crystal & symmetry & functional & calculated electronic band gap [eV] & observed \\
\hline
K$_6$Po$_2$O & P-3m1 & hybrid DFT (HSE06) & 2.10 & - \\
copper cobalt gallium oxide CuCoGaO$_4$ & Imma & hybrid DFT (HSE06) & 1.61 & - \\
LaAuZnP2 & P3m1 & hybrid DFT (HSE06) & 0.23 & - \\
barium titanium oxide Ba$_2$Ti$_{11}$O$_{24}$ & P1 & hybrid DFT (HSE06) & 4.36 & - \\
thallium cerium sulfide Tl$_4$Ce$_3$S$_8$ & R-3m & hybrid DFT (HSE06) & 0.90 & - \\
lanthanum yttrium silver sulfide La$_2$YAgS$_5$ & Cmc2$_1$ & hybrid DFT (HSE06) & 1.00 & - \\
Ta12W & R-3m & DFT (r2SCAN) & 0.00 & - \\
ordered Ba$_{0.25}$Ca$_{0.75}$S & P4/mmm & hybrid DFT (HSE06) & 3.15 & - \\
calcium titanium niobium oxide Ca$_2$TiNbO$_6$ & P2$_1$/m & hybrid DFT (HSE06) & 1.13 & - \\
thallium manganese plutonium chloride TlMnPuCl$_6$ & P-31c & hybrid DFT (HSE06) & 3.57 & - \\
ordered Sn$_{0.5}$Ge$_{0.5}$S & Pmc2$_1$ & hybrid DFT (HSE06) & 1.30 & - \\
AsP & R3m & hybrid DFT (HSE06) & 0.00 & AsP (alloy, Cmce): band gap 0.23 eV (FTIR absorption) \\